Formula; Symmetry; Theory; Remark; Highest-frequency Γ mode without LO–TO splitting [1/cm]; experiment
YTiBO₅; C2/c; DFT-r2SCAN; "has imaginary modes; without LO-TO splitting"; 968; -
Cs₂Gd₆N₂Te₇; C2/m; r2SCAN+rVV10; without LO-TO splitting; 544; -
TiVF₆; R3̄; r2SCAN+U; without LO-TO splitting; 543; -
BaLaAuSe₃; Cmcm; r2SCAN+rVV10; without LO-TO splitting; 173; -
Ba₃Fe₂O₅Br₂; I2₁3; r2SCAN+U; "has imaginary modes; without LO-TO splitting"; 756; -
gamma-titanium monoaluminide; P4/mmm; DFT-r2SCAN; without LO-TO splitting; 312; -
ZnInF₃; Pm3̄m; DFT-r2SCAN; without LO-TO splitting; 360; -
Ba₂MgMoO₆; Fm3̄m; DFT-r2SCAN; without LO-TO splitting; 779; highest zone-centre phonon = 779 cm⁻¹ (powder, Raman)